Computed values

When Lu substituting for Ir in IrN2 in P21/c (1 in 12) is calculated with hybrid DFT (HSE06), the calculated largest spacing between adjacent energy levels near the Fermi level is 0.447 eV and the calculated E_gap (HOMO-LUMO) is 0.447 eV. We ran PBEsol+D3(BJ) on B substituting for Si (site 1 of 2) in keatite (SiO2) in P43212 (1 in 12) and found that its calculated largest spacing between adjacent energy levels near the Fermi level is 5.194 eV and its calculated E_gap (HOMO-LUMO) is 0.237 eV. As measured, undoped SiO2 (quartz, P3121) has a band gap of 9.0 eV (approximate). We ran HSEsol on a neutral sodium monovacancy (V_Na) in NaTlO2 in P6_3/mmc (calculated in a cell of 32 atoms) and found that its calculated largest spacing between adjacent energy levels near the Fermi level is 1.256 eV, its calculated E_gap (HOMO-LUMO) is 0.000 eV, its total spin moment ms of the cell is 1 μ_B and its largest atomic spin magnetic moment is 0.096 μ_B. We ran r2SCAN+D3(BJ) on K2MgC2O6 in R-3m and found that its calculated largest spacing between adjacent energy levels near the Fermi level is 4.897 eV and its calculated E_gap (HOMO-LUMO) is 4.897 eV. When sulfur substituting for oxygen (S_O) (site 2 of 3) in BaSiO3 in P2_12_12_1 (1 out of 24) is calculated with r2SCAN0+SOC, the calculated largest spacing between adjacent energy levels near the Fermi level is 6.656 eV and the calculated E_gap (HOMO-LUMO) is 6.656 eV. We ran SCAN+rVV10 on a neutral oxygen monovacancy (V_O) in H4FeO2Br2 in C2/m (calculated in a cell of 36 atoms) and found that its calculated largest spacing between adjacent energy levels near the Fermi level is 0.740 eV and its calculated E_gap (HOMO-LUMO) is 0.740 eV. We ran MN12-SX on Y2WO6 in P42/mnm and found that its calculated largest spacing between adjacent energy levels near the Fermi level is 4.268 eV and its calculated E_gap (HOMO-LUMO) is 4.268 eV. We ran DD-r2SCANH on Cl substituting for F in HfVF6 in Fm-3m (4.17% Cl) and found that its calculated largest spacing between adjacent energy levels near the Fermi level is 6.344 eV, its calculated E_gap (HOMO-LUMO) is 6.344 eV, its total spin moment ms of the cell is 12 μ_B and its largest atomic spin magnetic moment is 2.478 μ_B. When CdZn6Se7 in R3m is calculated with DFT (PBEsol), the calculated largest spacing between adjacent energy levels near the Fermi level is 0.839 eV and the calculated E_gap (HOMO-LUMO) is 0.839 eV. When MgCd2ZnTe4 in R3m is calculated with hybrid DFT (HSE06), the calculated largest spacing between adjacent energy levels near the Fermi level is 1.851 eV and the calculated E_gap (HOMO-LUMO) is 1.851 eV. When BaMgS2O8 in R-3 is calculated with GW (G0W0@r2SCAN), the calculated largest spacing between adjacent energy levels near the Fermi level is 9.240 eV and the calculated E_gap (HOMO-LUMO) is 9.240 eV. We ran hybrid DFT (HSE06) on germanium substituting for tin (Ge_Sn) in SnB2O3F2 in P31m (1 out of 8) and found that its calculated largest spacing between adjacent energy levels near the Fermi level is 5.816 eV and its calculated E_gap (HOMO-LUMO) is 5.816 eV. Measurements on undoped SnB2O3F2 (P31m) find a band gap of 5.1 eV (powder, UV-vis reflectance). We ran DD-RSH-CAM on ruthenium substituting for bismuth (Ru_Bi) in Bi2O2Se in I4/mmm (doped with 6.25% ruthenium) and found that its calculated largest spacing between adjacent energy levels near the Fermi level is 1.186 eV, its calculated E_gap (HOMO-LUMO) is 1.186 eV, its total spin moment ms of the cell is 5 μ_B and its largest atomic spin magnetic moment is 3.553 μ_B. When tin substituting for boron (Sn_B) in Be2H4BNO3F2 in R3 (1 out of 4) is calculated with DD-RSH-CAM (remark: doubtful), the calculated largest spacing between adjacent energy levels near the Fermi level is 4.908 eV. When undoped Be2H4BNO3F2 (R32) is measured, the optical gap is 8.12 eV (UV absorption edge). We ran DFT (PBEsol) on rhenium substituting for silicon (Re_Si) in β-Lu2Si2O7 (1 out of 6) and found that its calculated largest spacing between adjacent energy levels near the Fermi level is 2.939 eV and its calculated E_gap (HOMO-LUMO) is 0.412 eV. In the lab, undoped Lu2Si2O7 (C2/m) shows an optical gap of 7.15 eV (10 K, exciton peak in synchrotron VUV luminescence excitation). We ran evGW0@r2SCAN on a neutral selenium monovacancy (V_Se) (next to 1 Cd, 1 Hg and 2 Pb) in PbCd2Hg2Se5 in P1 (calculated in a cell of 30 atoms) (remark: doubtful: the k-mesh, or the interpolation on it, may be too coarse) and found that its calculated largest spacing between adjacent energy levels near the Fermi level is 0.758 eV and its calculated E_gap (HOMO-LUMO) is 0.758 eV. We ran DFT (PBEsol) on silicon substituting for arsenic (Si_As) (site 4 of 4) in In3Al2PAs4 in Imm2 (1 out of 20) and found that its calculated largest spacing between adjacent energy levels near the Fermi level is 0.530 eV and its calculated E_gap (HOMO-LUMO) is 0.000 eV. When bismuth substituting for gallium (Bi_Ga) (3-fold site) in FeGa3 in P4_2/mnm (1 out of 24) is calculated with HISS, the calculated largest spacing between adjacent energy levels near the Fermi level is 0.632 eV and the calculated E_gap (HOMO-LUMO) is 0.632 eV. When mercury substituting for indium (Hg_In) in NaAgIn2Te4 in I-42m (1 out of 8) is calculated with SOGGA11, the calculated largest spacing between adjacent energy levels near the Fermi level is 1.107 eV and the calculated E_gap (HOMO-LUMO) is 0.000 eV. When rhenium substituting for scandium (Re_Sc) in zircon-type ScVO4 in I4_1/amd (1 out of 6) is calculated with DFT (r2SCAN), the calculated largest spacing between adjacent energy levels near the Fermi level is 1.499 eV and the calculated E_gap (HOMO-LUMO) is 0.000 eV. In the lab, undoped ScVO4 (I41/amd) shows an optical gap of 3.49 eV (77 K, lowest band of the luminescence excitation spectrum). When Pb4SnS3Se2 in Cm is calculated with hybrid DFT (HSE06), the calculated largest spacing between adjacent energy levels near the Fermi level is 0.757 eV and the calculated E_gap (HOMO-LUMO) is 0.757 eV. We ran hybrid DFT (HSE06) on sodium substituting for lithium (Na_Li) (site 2 of 2) in Li2CaPbCl6 in R3 (1 out of 8) and found that its calculated largest spacing between adjacent energy levels near the Fermi level is 5.274 eV and its calculated E_gap (HOMO-LUMO) is 5.274 eV. We ran hybrid DFT (HSE06) on RbZn2BO3Cl2 in R32 and found that its calculated largest spacing between adjacent energy levels near the Fermi level is 5.539 eV and its calculated E_gap (HOMO-LUMO) is 5.539 eV. As measured, RbZn2BO3Cl2 (R32) has an optical gap of 6.25 eV (UV absorption edge). When Cr2TiO4 in Fddd is calculated with hybrid DFT (HSE06), the calculated largest spacing between adjacent energy levels near the Fermi level is 2.939 eV, the calculated E_gap (HOMO-LUMO) is 2.939 eV and the largest atomic spin magnetic moment is 3.169 μ_B. When nitrogen substituting for oxygen (N_O) (site 4 of 6) in In2CrMnO6 in P1 (1 out of 18) is calculated with MS-PBEl, the calculated largest spacing between adjacent energy levels near the Fermi level is 0.562 eV and the calculated E_gap (HOMO-LUMO) is 0.562 eV. We ran hybrid DFT (HSE06) on Ge substituting for P (site 3 of 3) in Ga8P7As in R3 (1 in 14) and found that its calculated largest spacing between adjacent energy levels near the Fermi level is 0.234 eV and its calculated E_gap (HOMO-LUMO) is 0.000 eV. We ran hybrid DFT (HSE06) on Mg3Pb5S8 in Amm2 and found that its calculated largest spacing between adjacent energy levels near the Fermi level is 1.521 eV and its calculated E_gap (HOMO-LUMO) is 1.521 eV. When selenium substituting for phosphorus (Se_P) in Ga6N3P2As in C222 (1 out of 4) is calculated with hybrid DFT (HSE06), the calculated largest spacing between adjacent energy levels near the Fermi level is 1.167 eV and the calculated E_gap (HOMO-LUMO) is 0.000 eV. When Na2Li2RuO4 in C2/m is calculated with r2SCANh (remark: not the ground state), the calculated largest spacing between adjacent energy levels near the Fermi level is 1.822 eV, the calculated E_gap (HOMO-LUMO) is 1.822 eV and the largest atomic spin magnetic moment is 1.312 μ_B. We ran r2SCAN-L on Zn substituting for Cd (site 3 of 3) in MgCd5S6 in R3 (1 in 20) and found that its calculated largest spacing between adjacent energy levels near the Fermi level is 1.778 eV and its calculated E_gap (HOMO-LUMO) is 1.778 eV. We ran r2SCAN+rVV10+SOC on Ca substituting for Ga in hexagonal GaTe in P63/mmc (1 in 16) and found that its calculated largest spacing between adjacent energy levels near the Fermi level is 0.250 eV and its calculated E_gap (HOMO-LUMO) is 0.000 eV. In experiments on GaTe (P63/mmc), the smallest direct gap is 1.45 eV (film, optical transmission). When alpha-P3N5 in C2/c is calculated with PBE0, the calculated largest spacing between adjacent energy levels near the Fermi level is 5.846 eV and the calculated E_gap (HOMO-LUMO) is 5.846 eV. Experiment gives P3N5 (amorphous) an optical gap of 5.1 eV (film, approximate value).